Calculations on ZnO in F-43m (-1.2% uniaxial strain along [001]) with mBEEF yield a cell volume per atom of 12.3 Å³/atom. Experiment gives unstrained ZnO (P63mc) a volume of 11.90 Å³/atom (298 K, diffraction). Calculations on AgZn2Ga in R3m with r2SCAN+SOC yield a cell volume per atom of 15.8 Å³/atom. Calculations on ZrRuRhGa in F-43m with PBEsol yield a cell volume per atom of 15.1 Å³/atom. Calculations on ordered MoS0.5SeTe0.5 in P3m1 with rev-vdW-DF2 yield a cell volume per atom of 20.9 Å³/atom. Calculations on ordered CsNa0.5Li0.5Te0.5Se0.5 in I212121 with r²SCAN yield a cell volume per atom of 35.2 Å³/atom. Calculations on LiYPdSi in F-43m with r²SCAN yield a cell volume per atom of 16.6 Å³/atom. With r2SCAN+SOC, we obtain for BaLaZn2Si2 in C2/m a cell volume per atom of 24.6 Å³/atom. Calculations on Na2BaSnO4 in I-42m with r2SCAN+D3(BJ) yield a cell volume per atom of 15.7 Å³/atom. Calculations on In2Ga3As2Sb3 in R3m with PET-OMAD-S (machine-learned potential) yield a cell volume per atom of 28.5 Å³/atom. Calculations on Na4Br3F in Pm-3m with SCAN+rVV10 yield a cell volume per atom of 22.9 Å³/atom. With PBEsol, we obtain for alpha-rhombohedral B (+0.75% [11-20] uniaxial strain) a cell volume per atom of 7.2 Å³/atom. As measured, unstrained B (R-3m) has a volume of 7.32 Å³/atom (diffraction). Calculations on NaAlPb2O6 in R3 with PBEsol yield a cell volume per atom of 12.3 Å³/atom.